First-principles data

2H-PbI2 [P-3m1], -2.4% biaxial strain in the (0001) plane; PBE+D3(BJ); calculated smallest direct gap: 2.225 eV [experimental value: unstrained PbI2 (P-3m1): band gap 2.6 eV (300 K)]
SrAl2HfO6 [P4/mmm]; PBE0@PBE; calculated smallest direct gap: 5.311 eV
MgZnO2 [R3m], +1.5% biaxial strain in the (0001) plane, other dimensions held; HSE06@PBE; calculated smallest direct gap: 3.247 eV [experimental value: MgZnO2 (alloy, P63mc): band gap 4.5 eV (film)]
half-Heusler HfPtGe; PBE; calculated smallest direct gap: 1.077 eV